## tetragonal CdSn<sub>3</sub>S<sub>4</sub> (P4/mmm, #123)
HSE06 results
remark: without LO-TO splitting
highest phonon wavenumber at q = 0 (without LO–TO splitting): 245 cm⁻¹

## anti-CdI2-type dititanium oxide
HSE12s results
remark: without LO-TO splitting
highest phonon wavenumber at q = 0 (without LO–TO splitting): 511 cm⁻¹

## 4H-zinc sulfide, +2.4% uniaxial strain along [11-20]
r²SCAN results
remark: without LO-TO splitting
highest phonon wavenumber at q = 0 (without LO–TO splitting): 338 cm⁻¹
lab value: unstrained ZnS (F-43m): highest zone-centre phonon 278 cm⁻¹ (at 16 K, by Raman scattering)

## RbNbCl6 (R-3), at 8 GPa
GGA-PBEsol results
remark: without LO-TO splitting
highest phonon wavenumber at q = 0 (without LO–TO splitting): 398 cm⁻¹

## HgZn4SSe4 (R3m)
r²SCAN results
remark: without LO-TO splitting
highest phonon wavenumber at q = 0 (without LO–TO splitting): 317 cm⁻¹

## Pd8TeS (P-4), -1.6% biaxial strain in the (001) plane
r²SCAN results
remark: without LO-TO splitting
highest phonon wavenumber at q = 0 (without LO–TO splitting): 271 cm⁻¹

## monoclinic Zr<sub>2</sub>CoNi (P2<sub>1</sub>/m, #11), at 12 GPa
r²SCAN results
remark: without LO-TO splitting
highest phonon wavenumber at q = 0 (without LO–TO splitting): 255 cm⁻¹

## L21 TiCu<sub>2</sub>Al
GGA-PBEsol results
remark: without LO-TO splitting
highest phonon wavenumber at q = 0 (without LO–TO splitting): 294 cm⁻¹

## hexagonal PbZnSSe (P6<sub>3</sub>mc, #186), at 2 GPa
rVV10 results
remark: without LO-TO splitting
highest phonon wavenumber at q = 0 (without LO–TO splitting): 247 cm⁻¹

## orthorhombic SrSnO<sub>2</sub> (Pmmn, #59)
SevenNet-0 (machine-learned potential) results
remark: without LO-TO splitting
highest phonon wavenumber at q = 0 (without LO–TO splitting): 616 cm⁻¹

## SrPdO3 (C2/m), on the lattice of BaPdO3
r²SCAN results
remark: without LO-TO splitting
highest phonon wavenumber at q = 0 (without LO–TO splitting): 587 cm⁻¹

## hexagonal Ru<sub>3</sub>Zn (P-6m2, #187), +2% biaxial strain in the (10-10) plane
r²SCAN results
remark: without LO-TO splitting
highest phonon wavenumber at q = 0 (without LO–TO splitting): 258 cm⁻¹

## tetragonal KTaN<sub>2</sub> (I-42d, #122)
PET-MAD-S 1.6+D3(BJ) (machine-learned potential) results
remark: without LO-TO splitting
highest phonon wavenumber at q = 0 (without LO–TO splitting): 939 cm⁻¹

## orthorhombic Al<sub>2</sub>BiSbO<sub>8</sub> (Cmmm, #65)
PET-OMAD-S (machine-learned potential) results
remark: without LO-TO splitting
highest phonon wavenumber at q = 0 (without LO–TO splitting): 738 cm⁻¹

## Ba2SrCaO4 (P2/m), +5.4% shear strain between [100] and [010]
r2SCAN+D3(BJ) results
remark: without LO-TO splitting
highest phonon wavenumber at q = 0 (without LO–TO splitting): 447 cm⁻¹

## CsRbLi2S2 (P4mm)
PBEsol+D4 results
remark: without LO-TO splitting
highest phonon wavenumber at q = 0 (without LO–TO splitting): 394 cm⁻¹

## trigonal Ba<sub>3</sub>HfSn<sub>2</sub>O<sub>9</sub> (P-3m1, #164)
PET-MAD-S 1.6 (machine-learned potential) results
remark: without LO-TO splitting
highest phonon wavenumber at q = 0 (without LO–TO splitting): 782 cm⁻¹

## tetragonal AgIr<sub>7</sub> (P4/mmm, #123)
GFN1-xTB (tight binding) results
remark: without LO-TO splitting
highest phonon wavenumber at q = 0 (without LO–TO splitting): 163 cm⁻¹

## trigonal ordered Sn<sub>0.25</sub>Ge<sub>1.75</sub>C (P3m1, #156), -0.5% uniaxial strain along [11-20]
GGA-PBEsol results
remark: without LO-TO splitting
highest phonon wavenumber at q = 0 (without LO–TO splitting): 664 cm⁻¹

## orthorhombic HgSnSe (Cmme, #67), at 1.5 GPa
GGA-PBEsol results
remark: without LO-TO splitting
highest phonon wavenumber at q = 0 (without LO–TO splitting): 137 cm⁻¹

## trigonal VBrCl (P3m1, #156)
LDA results
remark: not the ground state; without LO-TO splitting
highest phonon wavenumber at q = 0 (without LO–TO splitting): 269 cm⁻¹

## monoclinic CoSn (P2<sub>1</sub>/m, #11), on the lattice of AuSn
GGA-PBEsol results
remark: without LO-TO splitting
highest phonon wavenumber at q = 0 (without LO–TO splitting): 227 cm⁻¹

## monoclinic GaAgTe<sub>4</sub> (P2/m, #10), at 1 GPa
GGA-PBEsol results
remark: without LO-TO splitting
highest phonon wavenumber at q = 0 (without LO–TO splitting): 163 cm⁻¹

## Nb2HfC3 (Immm)
HSE06 results
remark: without LO-TO splitting
highest phonon wavenumber at q = 0 (without LO–TO splitting): 659 cm⁻¹

## tetragonal Au<sub>3</sub>InSb<sub>2</sub> (I4/mmm, #139)
HSE06 results
remark: without LO-TO splitting
highest phonon wavenumber at q = 0 (without LO–TO splitting): 150 cm⁻¹

## monoclinic In<sub>3</sub>GaTeS<sub>3</sub> (Pm, #6), +1% biaxial strain in the (001) plane
r²SCAN results
remark: without LO-TO splitting
highest phonon wavenumber at q = 0 (without LO–TO splitting): 337 cm⁻¹

## tetragonal Ba<sub>2</sub>CuAuO<sub>4</sub> (P4/mmm, #123), -3% biaxial strain in the (100) plane, other dimensions held
GGA-PBEsol results
remark: without LO-TO splitting
highest phonon wavenumber at q = 0 (without LO–TO splitting): 684 cm⁻¹

## WFe2Ni (P4/mmm), at 2.5 GPa
SOGGA results
remark: without LO-TO splitting
highest phonon wavenumber at q = 0 (without LO–TO splitting): 280 cm⁻¹

## monoclinic Ag<sub>2</sub>HgSnSTe<sub>3</sub> (Cm, #8)
SG4 results
remark: without LO-TO splitting
highest phonon wavenumber at q = 0 (without LO–TO splitting): 296 cm⁻¹

## rhombohedral MgHg<sub>3</sub>SeTe<sub>3</sub> (R3m, #160)
r²SCAN results
remark: without LO-TO splitting
highest phonon wavenumber at q = 0 (without LO–TO splitting): 256 cm⁻¹

## rhombohedral Ga<sub>5</sub>P<sub>2</sub>As<sub>2</sub>Sb (R3m, #160), on the lattice of In5P2As2Sb
GFN1-xTB (tight binding) results
remark: without LO-TO splitting
highest phonon wavenumber at q = 0 (without LO–TO splitting): 260 cm⁻¹

## orthorhombic CaMgS<sub>2</sub> (Cmcm, #63)
PET-OMat-S (machine-learned potential) results
remark: without LO-TO splitting
highest phonon wavenumber at q = 0 (without LO–TO splitting): 370 cm⁻¹